Computed values

Within DFT-PBEsol, neutral cadmium on the zinc site in ZnCdMgO3 in P3m1 (24 atoms/cell) is found to have a calculated largest E_g near the Fermi energy of 0.880 eV and a calculated occupied-unoccupied gap of 0.880 eV.
the (001) InSc2N3 surface in Immm (4.8 Å slab) was studied in DFT-PBEsol, where its surface energy γ equals 3.10 J m⁻².
SnO2 in P3221 was studied in DFT-PBE, where its calculated band gap E_g equals 1.80 eV. Experiment gives SnO2 (P42/mnm) a band gap of 3.6 eV (bulk).
Within PBE+D3(BJ), a sheet of In3GaSe4 in Cm (1 layer) is found to have a formation energy per atom of -0.42 eV atom⁻¹.
The (110) surface of zinc-blende TiC in F-43m (11.7 Å film) was studied in DFT-PBE, where its average distance from each atom to its closest neighbor equals 2.010 Å, its film thickness (nucleus to nucleus) equals 9.902 Å and its shortest interatomic distance equals 1.977 Å.
Within DFT-r2SCAN, a neutral oxygen-site vacancy (next to 1 Ti and 2 Zr) in ordered Zr0.5Ti0.5O2 in Pmc21 (24-atom host supercell, chemical potentials taken from the elemental phases) (remark: doubtful: it includes the strain energy of another functional's geometry) is found to have an energy of formation of 5.97 eV.
Indium substituting for aluminum in Al4RhCo3 in Im-3m (1 in every 16 substituted) was studied in DFT-PBE (remark: doubtful), where its N(E) within ~0.4 eV of E_F equals 0.449 states/eV per atom.
Within DFT-PBEsol, Cl substituting for O in baddeleyite-type NbNO in P21/c (1 in 8) is found to have a calculated largest E_g near the Fermi energy of 1.510 eV and a calculated occupied-unoccupied gap of 0.000 eV. Measurements on NbNO (P21/c) find a band gap of 2.1 eV (film).
A film with its surfaces parallel to the (100) planes of ThSb2 (t ≈ 9 Å, outermost Sb atoms replaced with P) was studied in DFT-PBEsol (remark: doubtful), where its N(E) within ~0.2 eV of E_F equals 0.664 states/eV per atom.
Within DFT-PBE, the (110) ordered Hf0.5Zr0.5N surface in P4/mmm (4.5 Å slab) is found to have an electron work function of 2.60 eV.
Within HSEsol, ordered Mg0.5Cd0.5S in P3m1 is found to have a calculated largest E_g near the Fermi energy of 2.965 eV and a calculated occupied-unoccupied gap of 2.965 eV.
Within DFT-PBEsol, the (10-10) Ti3CN2 surface in P-3m1 (7.8 Å slab) is found to have an electron work function of 3.90 eV.